Task: estimate the DFT-r2SCAN result for orthorhombic Al2B2N3Sb (space group Amm2).
Answer: theoretical band gap 0.0 eV

Q: What does DFT-PBEsol give for tetragonal Sr2TiSnO6 (space group I4/m) (-0.8% uniaxial strain along [001])?
A: The lattice parameter along the a axis is 5.598 angstrom, the c-axis lattice parameter is 7.965 angstrom, the density is 5.824 g/cm3, the ⟨d_NN⟩ is 2.087 angstrom, the smallest first-neighbour distance of tin is 2.042 angstrom and the longest Sn bond length in the first coordination shell is 2.055 angstrom.

Q: What does DFT-r2SCAN give for monoclinic Si11C (space group Pm) (+1% biaxial strain in the (001) plane, other dimensions held)?
A: The ⟨d_NN⟩ is 2.214 angstrom, the smallest first-neighbour distance of silicon is 1.945 angstrom and the longest Si bond length in the first coordination shell is 2.472 angstrom.

Task: estimate the DFT-PBEsol result for tetragonal Pb2ZrTiO6 (space group P4/mmm).
Answer: cell volume per atom 13 Å³ per atom

Task: estimate the DFT-PBEsol result for orthorhombic TiNiSi4 (space group F222) (at 20 GPa).
Answer: density of states within about 0.2 eV of the Fermi energy 0.528 states/eV per atom

Task: estimate the DFT-r2SCAN result for Co (space group Fm-3m).
Answer: compression modulus 216 GPa
Measurements on it find a bulk modulus of 182 GPa (300 K).

Task: estimate the DFT-PBEsol result for ZrCrN2 (space group P4/mmm) (on the lattice of ZrTiN2).
Answer: density of states within about 0.2 eV of the Fermi energy 0.361 states/eV per atom, ⟨v_F⟩ 5.690 10⁵ m/s, DOS spin polarization near E_F 21.00 % and max. atomic spin moment m_s 2.725 μB

Q: What does rigid-ion Morse (force field) give for cubic BaTiO3 (-2% biaxial strain in the (111) plane)?
A: The cell volume per atom is 12 Å³ per atom.
When unstrained BaTiO3 (Pm-3m) is measured, the volume is 12.87 Å³/atom (diffraction).

Q: What does DFT (LDA) give for orthorhombic Si5C3Ge2 (space group Imm2) (+1% uniaxial strain along [001])?
A: The density of states within about 0.2 eV of the Fermi energy is 0.145 states/eV per atom.

Q: What does DFT-PBEsol give for MoCr3O8 (space group Cmmm) (at 3 GPa)?
A: The magnetic moment is 0.7 Bohr magnetons per atom.

Task: estimate the GFN1-xTB (tight binding) result for Mo2SSe3 (space group P3m1) (remark: doubtful: it relaxed to a cell whose proportions differ from the given one's by over 8%).
Answer: cell volume per atom 20 Å³ per atom

Q: What does PW91 give for CuPt-ordered Ga2PAs (space group R3m)?
A: The cell volume per atom is 23 Å³ per atom.

Task: estimate the SevenNet-l3i5 (machine-learned potential) result for monoclinic Pt7NiGe4Si4 (space group Pm) (+1.5% biaxial strain in the (001) plane, other dimensions held).
Answer: strain-induced change in total energy 6.512 meV per atom and mean in-plane stress σ_∥ (positive = tensile) 4.207 GPa

Q: What does PBE+D3(BJ) give for AlB3N4 (space group Pmm2) (at 1.5 GPa)?
A: The lattice parameter along the a axis is 2.636 angstrom, the lattice parameter b is 6.150 angstrom, the c-axis lattice parameter is 4.701 angstrom, the density is 2.516 g/cm3, the ⟨d_NN⟩ is 1.498 angstrom and the smallest first-neighbour distance of boron is 1.365 angstrom.

Task: estimate the DFT-PBEsol result for trigonal Sc2AlN3 (space group P-3m1) (+3% uniaxial strain along [1-100]).
Answer: cell volume per atom 10 Å³ per atom

Q: What does rSCAN give for Zn2GeSiN4 (space group P21) (-1% uniaxial strain along [100])?
A: The theoretical E_g^dir is 3.023 eV.

Q: What does PET-OMat-S+D3(BJ) (machine-learned potential) give for As2Sb2S3Te3 (space group Cm)?
A: The softest optical mode frequency at q = 0 (negative if unstable) is -78.50 cm^-1.

Task: estimate the DFT-PBE result for orthorhombic Zr3CN2 (space group Immm) (+2% uniaxial strain along [001], other dimensions held).
Answer: density of states within about 0.2 eV of the Fermi energy 0.289 states/eV per atom, strain-induced change in total energy 6.919 meV per atom and uniaxial stress (tension positive) 8.401 GPa

Q: What does DFT-PBEsol give for ThRu2Ge2 (space group I4/mmm) (+1.6% uniaxial strain along [110])?
A: The density of states within about 0.2 eV of the Fermi energy is 0.479 states/eV per atom, the strain-induced change in total energy is 3.432 meV per atom and the uniaxial stress (tension positive) is 3.877 GPa.

Task: estimate the PET-OMat-S (machine-learned potential) result for tetragonal BaRu2SnO6 (space group P4/mmm) (at 8 GPa).
Answer: cell volume per atom 12 Å³ per atom

Task: estimate the DFT-r2SCAN result for orthorhombic Pb3HfNb2O9 (space group Cmmm) (+2.4% biaxial strain in the (001) plane).
Answer: cell volume per atom 14 Å³ per atom

Task: estimate the DFT-PBE result for cubic MoPtSi (space group F-43m).
Answer: cell volume per atom 17 Å³ per atom

Task: estimate the rev-vdW-DF2 result for rhombohedral Ni2Sb2S3Se3 (space group R3).
Answer: density of states within about 0.2 eV of the Fermi energy 0.588 states/eV per atom

Task: estimate the r²SCAN+rVV10 result for monoclinic Sn2S3Se (space group Cm) (P3m1 order) (remark: doubtful: it includes the strain energy of another functional's geometry).
Answer: energy difference ΔE with respect to the P2/m ordered configuration 3.245 meV per atom

Task: estimate the DFT-r2SCAN result for Sr2CuO3 (space group Immm) (-1.5% uniaxial strain along [010]).
Answer: lattice parameter along the a axis 3.526 angstrom, lattice parameter b 3.873 angstrom, c-axis lattice parameter 12.70 angstrom, density 5.492 g/cm3, ⟨d_NN⟩ 2.140 angstrom and smallest first-neighbour distance of copper 1.937 angstrom
Experimentally, Sr2CuO3 (orthorhombic, linear Cu-O chains, Immm) has a = 12.709, b = 3.914, c = 3.499 Å (powder X-ray diffraction, on the paper's own axes).

Task: estimate the PET-MAD-S 1.6 (machine-learned potential) result for cubic BiTiO3 (space group Pm-3m).
Answer: cell volume per atom 12 Å³ per atom

Q: What does DFT-PBEsol give for Zr3Mo3Si2 (space group R32) (+1% biaxial strain in the (0001) plane)?
A: The density of states within about 0.2 eV of the Fermi energy is 1.040 states/eV per atom, the strain-induced change in total energy is 2.634 meV per atom and the mean in-plane stress σ_∥ (positive = tensile) is 2.721 GPa.

Task: estimate the PBE+SOC result for a two-dimensional crystal of Pt2SeTe (on the lattice of Pt2STe) (remark: doubtful).
Answer: E_vac − E_F 4.4 eV

Task: estimate the DFT-PBEsol result for hexagonal Co4TiGe (space group P-6m2).
Answer: density 8.685 g/cm3, ⟨d_NN⟩ 2.358 angstrom, lattice parameter along the a axis 3.998 angstrom, c-axis lattice parameter 4.920 angstrom and average distance from the Ti site to its 11 nearest neighbors 2.503 angstrom

Task: estimate the PBEsol+D3(BJ) result for tetragonal Cu2HgSnSe4 (space group I-4).
Answer: softest optical mode frequency at q = 0 (negative if unstable) 29.49 cm^-1

Task: estimate the DFT-PBEsol result for Ag2PbGeSe4 (space group Ama2).
Answer: hole effective mass (harmonic mean over directions) 0.566 m_0

Q: What does PET-MAD-S 1.6 (machine-learned potential) give for orthorhombic NbWMoSi6 (space group Fmm2) (+0.8% biaxial strain in the (001) plane)?
A: The strain-induced change in total energy is 2.609 meV per atom and the mean in-plane stress σ_∥ (positive = tensile) is 3.714 GPa.